compound	space group	case	functional	remark	magnetization M [Bohr magnetons per atom]	expt.
HfVPt2S8	P2/m	-	rMS-RPBEl	-	0.09	-
γ-manganous sulfide	P63mc	under 0.5 GPa	BLYP	not the ground state	2.49	-
MgVI4	C2/m	↑↑↓ spin order	PBEsol+SOC	-	0.17	-
Mn2CoSn	F-43m	-	LDA	-	0.75	saturation moment per atom 0.745 μB (polycrystal, 5 K, SQUID)
Hf2CrSi2	C2/m	ferromagnetic	vdW-DF	-	0.23	-
Eu3ScPt4	P4/mmm	-	r2SCAN	-	2.59	-
MgIrRuMnC	Pmmm	-	PBEsol	not the ground state	0.53	-
UCu2P2	P-3m1	-	AM05	-	0.40	-
Sr2VNbO6	C2/m	antiferromagnetic order between adjacent (010) planes	PBEsol	-	0.00	-
CsMoBr6	R-3m	-	HSEsol	-	0.12	-
USn	Pm-3m	-	r2SCAN	-	1.83	-
L10-ordered FeAu	-	-	GAM	-	1.57	-
FeMnNi3	Cmcm	-	PBEsol	-	1.62	-
RuFeNi4	Pmmm	-	PBEsol	-	0.68	-
CoPdNi	Imm2	+1.6% biaxial strain in (001), no Poisson relaxation	PBEsol	-	0.94	-
Mn3Pt4Ni	Cmmm	+3.6% uniaxial strain along [100]	SOGGA	-	0.00	-